Simulation summary

Q: What does GGA-PBEsol give for hexagonal MgMn$_6$Sn$_6$ intermetallic [#191]?
A: The density is 8.086 g/cm³, the mean distance to the nearest neighbour is 2.707 Å, the lattice constant a is 5.363 Å, the lattice constant c is 8.792 Å and the mean distance from the Mg site to its 20 nearest neighbours is 3.289 Å.
In experiments on it, a = 5.517, c = 9.032 Å (powder, X-ray diffraction).

Task: estimate the GGA-PBEsol result for La5N4Sb [C2/m].
Answer: density 6.601 g/cm³, mean distance to the nearest neighbour 2.543 Å, lattice constant a 12.31 Å, lattice constant b 3.680 Å, lattice constant c 10.87 Å and β of the conventional cell 117.0 °

Task: estimate the GGA-PBEsol result for TaC [F-43m].
Answer: density 11.63 g/cm³, mean distance to the nearest neighbour 2.076 Å, lattice constant a 4.795 Å and mean distance from the Ta site to its 4 nearest neighbours 2.076 Å
Experiment gives TaC (rock salt, Fm-3m) a density of 14800 kg/m³.

Q: What does GGA-PBEsol give for trigonal SiC [#156]?
A: The density is 3.216 g/cm³, the mean distance to the nearest neighbour is 1.886 Å, the lattice constant a is 3.080 Å, the lattice constant c is 12.60 Å and the shortest distance from Si to another atom is 1.885 Å.
Measurements on SiC (6H, P63mc) find a density of 3.21 g/cm³.

Q: What does DFT-LDA give for rhombohedral Ti$_5$CN$_4$ [#166]?
A: The density is 5.533 g/cm³, the mean distance to the nearest neighbour is 2.093 Å, the lattice constant a is 2.967 Å, the lattice constant c is 36.30 Å and the mean distance from the Ti site to its 6 nearest neighbours is 2.097 Å.

Task: estimate the GGA-PBEsol result for tetragonal ordered Mg$_{0.5}$Zn$_{0.5}$O [#123].
Answer: density 5.283 g/cm³ and mean distance to the nearest neighbour 2.119 Å

Task: estimate the DFT-LDA result for rhombohedral aluminum cadmium indium oxide (AlCdInO$_4$) [#160].
Answer: density 6.317 g/cm³, mean distance to the nearest neighbour 1.980 Å, lattice constant a 3.290 Å, lattice constant c 26.77 Å and mean distance from the Al site to its 5 nearest neighbours 1.882 Å

Task: estimate the r²SCAN result for cubic strontium tungsten molybdenum oxide (Sr$_2$WMoO$_6$) [#225].
Answer: density 7.133 g/cm³, mean distance to the nearest neighbour 2.134 Å, lattice constant a 8.006 Å and mean distance from the W site to its 6 nearest neighbours 1.946 Å

Q: What does PBE+D3(BJ) give for ordered AlTe0.25Se0.25S0.5 [#156]?
A: The density is 3.240 g/cm³, the mean distance to the nearest neighbour is 2.439 Å, the lattice constant a is 3.726 Å, the lattice constant c is 16.14 Å and the mean distance from the Al site to its 4 nearest neighbours is 2.473 Å.

Task: estimate the GGA-PBEsol result for HfSnGeSiS8 [P2].
Answer: density 4.642 g/cm³, mean distance to the nearest neighbour 2.266 Å, lattice constant a 5.753 Å, lattice constant b 14.10 Å, lattice constant c 5.774 Å and β of the conventional cell 91.91 °

Q: What does GGA-PBEsol give for hexagonal Ni$_3$Sn intermetallic [#194]?
A: The density is 9.861 g/cm³, the mean distance to the nearest neighbour is 2.532 Å, the lattice constant a is 5.227 Å, the lattice constant c is 4.196 Å and the mean distance from the Ni site to its 12 nearest neighbours is 2.593 Å.
Experiment gives it a = 5.3 Å (LT, Mg3Cd type, XRD).

Q: What does r²SCAN give for orthorhombic niobium zirconium oxide (NbZrO$_4$) [#31]?
A: The density is 5.538 g/cm³, the mean distance to the nearest neighbour is 2.041 Å, the lattice constant a is 3.134 Å, the lattice constant b is 9.726 Å, the lattice constant c is 4.882 Å and the mean distance from the Nb site to its 6 nearest neighbours is 2.066 Å.

Task: estimate the GGA-PBEsol result for Ga5P2As3 [R3m].
Answer: density 4.883 g/cm³, mean distance to the nearest neighbour 2.391 Å, lattice constant a 3.939 Å, lattice constant c 48.24 Å and mean distance from the Ga site to its 4 nearest neighbours 2.412 Å

Q: What does GGA-PBEsol give for trigonal AlGaNAs [#156]?
A: The density is 4.799 g/cm³, the mean distance to the nearest neighbour is 2.084 Å, the lattice constant a is 3.521 Å, the lattice constant c is 5.985 Å and the mean distance from the As site to its 4 nearest neighbours is 2.363 Å.

Task: estimate the GGA-PBEsol result for orthorhombic sodium gold copper oxide (Na$_2$AuCuO$_4$) [#38].
Answer: density 5.448 g/cm³, lattice constant b 3.647 Å, lattice constant c 10.97 Å and mean distance from the Na site to its first shell of neighbours 2.580 Å

Q: What does PBE+D3(BJ) give for trigonal vanadium selenide (VSe$_2$) [#164] (remark: not the ground state)?
A: The density is 6.152 g/cm³, the mean distance to the nearest neighbour is 2.469 Å, the lattice constant a is 3.298 Å, the lattice constant c is 5.984 Å and the mean distance from the V site to its 6 nearest neighbours is 2.469 Å.
When VSe2 (P-3m1) is measured, a = 3.356, c = 6.104 Å (1T trigonal, powder X-ray diffraction).